Li2B3N3Se in No. 150; r2SCAN; average volume per atom: 13.5 Å³/atom
Tl3SbS4 in No. 217; r2SCAN; average volume per atom: 29.4 Å³/atom; vs lab value: Tl3SbS4 (P1): volume = 27.74 Å³/atom (diffraction)